formula	space group	system	theory	remark	result	lab value
TaVWN3	Amm2, No. 38	+1.2% uniaxial strain along [001]	GGA-PBEsol	-	atomic volume 9.8 A^3/atom	-
ordered Mg0.25Hg0.25Zn0.5	Fm-3m, No. 225	on the lattice of MgAuZn2	GGA-PBE	-	electronic DOS in a window of about ±0.2 eV centered on the Fermi energy 0.285 states/eV per atom; average Fermi velocity 11.92 10⁵ m/s	-
TiO2	-	nanosheet	TPSS	-	electron affinity χ 5.59 eV	-
GaB3N2P2	Imm2, No. 44	-0.8% biaxial strain in the (010) plane	GFN1-xTB (tight binding)	without LO-TO splitting	maximum zone-center phonon frequency (no LO-TO splitting) 1224 cm-1	-
VReS4	P-3m1, No. 164	+0.5% biaxial strain in the (0001) plane	PBE+D3(BJ)	-	lattice parameter along the a axis 3.149 Å; c lattice constant 23.05 Å; volumetric mass density 6.128 g/cm3; average nearest-neighbor distance 2.365 Å; shortest Re–neighbor distance in the first coordination shell 2.385 Å; longest Re bond length in the first coordination shell 2.409 Å	-
Na2H6SnS6	-	sheet	GGA-PBEsol	-	electron affinity χ 2.97 eV	-
GaAlN2	P3m1	P3m1 order with 33% unlike pairs	revPBE	-	atomic volume 11.6 A^3/atom	-
ordered WS1.5Se0.5	Cm, No. 8	at 1 GPa	PBE0@PBE	-	calculated smallest valence-to-conduction band gap at the same k-point 2.650 eV	-
TaSi	P63/mmc, No. 194	-	optB88-vdW	without LO-TO splitting	maximum zone-center phonon frequency (no LO-TO splitting) 452 cm-1	-
wurtzite InP	P63mc, No. 186	-1.6% uniaxial strain along [1-100]	GGA-PBEsol	-	calculated smallest valence-to-conduction band gap at the same k-point 0.583 eV	InP (P63mc): band gap 1.42 eV (nanostructure, 300 K, photoluminescence)
spinel CdCo2O4	-	-	PBE+U	-	maximum spin magnetic moment on a single atom 0.000 μ_B	-
TaVC2	P4/mmm, No. 123	on the lattice of TaNbC2	r²SCAN	-	electronic DOS in a window of about ±0.2 eV centered on the Fermi energy 0.559 states/eV per atom; average Fermi velocity 4.838 10⁵ m/s; polycrystalline shear modulus in the Voigt-Reuss-Hill approximation 170.3 GPa; polycrystalline Young's modulus (Hill) 403.7 GPa; elastic stiffness coefficient c11 455.3 GPa; elastic stiffness coefficient c12 89.78 GPa	-